First-principles data

| crystal | symmetry | functional | result | experiment |
|---|---|---|---|---|
| triclinic ZnLi2B2O5 | P1 | HSE06 | calculated minimum vertical gap between the valence and conduction bands 5.68 eV; crystal density 3.04 g/cm3 | - |
| monoclinic MoAlO4 | C2/m | r²SCAN+U | calculated minimum vertical gap between the valence and conduction bands 1.68 eV | - |
| trigonal W2BiRbO8 | P-3m1 | HSE06 | calculated minimum vertical gap between the valence and conduction bands 5.24 eV; crystal density 5.14 g/cm3; formation energy with respect to competing phases 12 meV/atom | - |
| caesium silver bismuth chloride double perovskite | Fm-3m | PBE | calculated minimum vertical gap between the valence and conduction bands 2.77 eV | - |
| hexagonal manganese monotelluride | - | r2SCAN | calculated minimum vertical gap between the valence and conduction bands 1.34 eV | smallest direct gap = 1.3 eV (NiAs type, approximate) |
| tetragonal Ge2SiO6 | I-42d | PBE | calculated minimum vertical gap between the valence and conduction bands 4.18 eV | - |
| orthorhombic InMgPTe | Pmn2_1 | HSE06 | calculated minimum vertical gap between the valence and conduction bands 1.94 eV; crystal density 4.22 g/cm3 | - |
| 3R-Ga2Fe2S5 | - | HSE06 | calculated minimum vertical gap between the valence and conduction bands 1.98 eV | - |
| monoclinic SiPN3 | P2_1 | HSE06 | calculated minimum vertical gap between the valence and conduction bands 5.88 eV | - |
| tetragonal Cu2Li8O5 | I4/m | HSE06 | calculated minimum vertical gap between the valence and conduction bands 3.43 eV | - |
| Li2HfF6 | P-31m | HSE06 | calculated minimum vertical gap between the valence and conduction bands 10.05 eV; crystal density 5.08 g/cm3; formation energy with respect to competing phases -25 meV/atom | - |
| orthorhombic ZnCs2SiO4 | Cmc2_1 | HSE06 | calculated minimum vertical gap between the valence and conduction bands 5.24 eV | - |
| tetragonal silver tetrabromomercurate(II) | I-4 | HSEsol | calculated minimum vertical gap between the valence and conduction bands 2.32 eV; crystal density 5.62 g/cm3; formation energy with respect to competing phases 5 meV/atom | - |
| BiO2 | C2/c | HSE06 | calculated minimum vertical gap between the valence and conduction bands 2.39 eV | optical gap = 2.0 eV (at an unstated temperature) |
| tetragonal AlZn2AgTe4 | I-4 | HSEsol | calculated minimum vertical gap between the valence and conduction bands 1.86 eV; crystal density 5.58 g/cm3; formation energy with respect to competing phases 11 meV/atom | - |
| tetragonal Cs2GeI2Br4 | I4/mmm | HSEsol | calculated minimum vertical gap between the valence and conduction bands 0.41 eV; crystal density 4.59 g/cm3; formation energy with respect to competing phases 17 meV/atom | - |
| B2O3 | P-4n2 | HSE06 | calculated minimum vertical gap between the valence and conduction bands 7.02 eV; crystal density 1.77 g/cm3 | B2O3 (amorphous): density = 1.85 g/cm³ (annealed glass) |
| tetragonal AlCuGeSe4 | I-4 | HSE06 | calculated minimum vertical gap between the valence and conduction bands 2.32 eV; crystal density 4.72 g/cm3; formation energy with respect to competing phases 9 meV/atom | AlCuGeSe4 (tetragonal): density = 4.75 g/cm³ |
| Ca3Fe2O6 | I4/mmm | r2SCAN | calculated minimum vertical gap between the valence and conduction bands 1.92 eV | - |
| triclinic NbCaSe2 | P-1 | HSE06 | calculated minimum vertical gap between the valence and conduction bands 0.62 eV | - |
| Be2SeS | Pna21 | HSEsol | calculated minimum vertical gap between the valence and conduction bands 4.33 eV; crystal density 3.48 g/cm3; formation energy with respect to competing phases 15 meV/atom | - |
| tetragonal FeZn3Se4 | P-4m2 | HSE06 | calculated minimum vertical gap between the valence and conduction bands 2.71 eV | - |
| orthorhombic FeCu2SiS4 | Pmn2_1 | HSE06 | calculated minimum vertical gap between the valence and conduction bands 2.61 eV | - |
| tetragonal InKSe2 | I-42d | r²SCANh | calculated minimum vertical gap between the valence and conduction bands 2.41 eV; crystal density 3.97 g/cm3; formation energy with respect to competing phases 38 meV/atom | InKSe2 (C2/c): optical gap = 2.71 eV (at an unstated temperature, from a Tauc plot of absorption, on a film) |